{"formula": "RuCoAl2", "sg": "#65", "xc": "PBEsol", "calculated band-gap energy [eV]": 0.0}
{"formula": "Ni2CuAl", "sg": "#139", "case": "(001) plane strained biaxially by -1%", "xc": "rev-vdW-DF2", "volume [Å³/atom]": 11}
{"formula": "Na2CsNbO4", "sg": "I-42m", "xc": "r2SCAN", "ε_s": 6}
{"formula": "Mg5PdZn", "sg": "#123", "xc": "SG4", "elastic constant C33 [GPa]": 66.47, "elastic constant C44 [GPa]": 41.97, "Voigt-Reuss-Hill Poisson ratio ν_VRH": 0.268, "polycrystalline longitudinal sound velocity [km/s]": 5.088, "S-wave velocity of the polycrystalline material [km/s]": 2.866, "θ_D from elastic constants [K]": 350.8}
{"formula": "NbRuIrCo", "sg": "#47", "case": "(001) plane strained biaxially by -1.6%", "xc": "r2SCAN", "volume [Å³/atom]": 14}
{"formula": "Pb3Sn3SeS5", "sg": "#8", "case": "+1.5% biaxial strain parallel to (100), zero out-of-plane strain", "xc": "PBEsol", "remark": "without LO-TO splitting", "top zone-centre optical mode [cm⁻¹]": 222}
{"formula": "Cd2PAt", "sg": "#122", "xc": "SCAN", "calculated band-gap energy [eV]": 1.0}
{"formula": "BaAg2Ga2", "sg": "I4/mmm", "xc": "SevenNet-l3i5 (machine-learned potential)", "remark": "doubtful: it relaxed to a cell whose proportions differ from the given one's by over 8%; without LO-TO splitting", "top zone-centre optical mode [cm⁻¹]": 130}
{"formula": "silver lanthanum double molybdate", "sg": "#82", "case": "(001) plane strained biaxially by -1.5%", "xc": "HSE06", "calculated direct band gap [eV]": 3.986}
{"formula": "orthorhombic silicon(IV) sulfide", "case": "-1.5% uniaxial strain parallel to [010]", "xc": "rev-vdW-DF2", "volume [Å³/atom]": 24, "experimental value": "unstrained SiS2 (Ibam): volume 24.65 Å³/atom (diffraction)"}
{"formula": "HfTiCN", "sg": "#160", "case": "at a pressure of 7.5 GPa", "xc": "r2SCAN+rVV10", "volume [Å³/atom]": 11}
{"formula": "Zr4AsO2S", "sg": "P-6m2", "xc": "PBEsol", "compression modulus [GPa]": 167}